| formula | symmetry | system | functional | remark | result | experimental value |
|---|---|---|---|---|---|---|
| CdZnW2O8 | P2, #3 | at a pressure of 5 GPa | HSE06@PBE | - | calculated direct gap E_g,dir 4.776 eV | - |
| CoB | Pnma, #62 | - | SevenNet-l3i5 (machine-learned potential) | - | V/N 7.8 Å^3/atom | volume 7.86 Å³/atom (diffraction) |
| β-NaS | P63/mmc, #194 | +1% biaxial strain parallel to (0001) | PBE | - | V/N 23.1 Å^3/atom | unstrained NaS (R-3m): volume 26.23 Å³/atom (diffraction) |
| zinc blende CdS | F-43m, #216 | - | PET-OMAD-S+D3(BJ) (machine-learned potential) | without LO-TO splitting | highest phonon wavenumber at q = 0 (without LO–TO splitting) 245 cm⁻¹ | CdS (F-43m): highest zone-centre phonon 246 cm⁻¹ (film, 4.1 nm, 100 K, in situ resonant Raman) |
| K6NBr3 | Fm-3m | - | PBEsol+D3 | - | ΔH_f -1.11 eV atom⁻¹ | - |
| CoNiSi4 | R-3m, #166 | -0.8% biaxial strain parallel to (0001) | PBE | - | V/N 13.0 Å^3/atom | - |
| TiSi5N8 | I-4, #82 | - | rev-vdW-DF2 | doubtful: it includes the strain energy of another functional's geometry | ΔH_f -1.14 eV atom⁻¹ | - |
| orthorhombic NiGe | Pnma | - | PBEsol+SOC | - | calculated E_g 0.00 eV | - |
| Ge2Pb5C | Pm, #6 | - | PBE | - | density 8.549 g/cm3; average nearest-neighbor distance 2.543 angstrom; unit-cell edge length a 8.056 angstrom; b 3.572 angstrom; lattice parameter c 8.961 angstrom; conventional-cell β 116.0 deg | - |
| HfWN2 | P-3m1 | - | SevenNet-l3i5 (machine-learned potential) | without LO-TO splitting | highest phonon wavenumber at q = 0 (without LO–TO splitting) 478 cm⁻¹ | - |
| Hg4PbSiP4 | Amm2, #38 | - | r²SCAN | doubtful | mean density of states in a window of roughly ±0.2 eV centred on E_F 0.282 states/eV per atom | - |
| Fe3CoB2 | Fmm2, #42 | +0.8% biaxial strain parallel to (010) | PET-OMat-S (machine-learned potential) | - | total energy per atom referenced to zero strain 1.506 meV/atom; average in-plane stress (σ_xx + σ_yy)/2 (tensile > 0) 3.361 GPa | - |
| Si5C4Ge | I-4m2, #119 | uniaxially strained by +0.5% along [001] | r²SCAN | - | mean density of states in a window of roughly ±0.2 eV centred on E_F 0.143 states/eV per atom; total energy per atom referenced to zero strain 0.220 meV/atom; stress along the uniaxial loading direction (positive for tension) 1.414 GPa | - |
| Al5InN6 | P31m, #157 | (0001) plane strained biaxially by +3%, remaining dimensions unchanged | HSE06 | - | calculated E_g 3.65 eV | - |
| orthorhombic BaCl2 | Pnma | +0.75% biaxial strain in the (100) plane | HSE06@PBE | - | calculated E_g 6.37 eV | - |
| TaIr2Ag | Fm-3m, #225 | - | SCAN | doubtful | mean density of states in a window of roughly ±0.2 eV centred on E_F 0.217 states/eV per atom | - |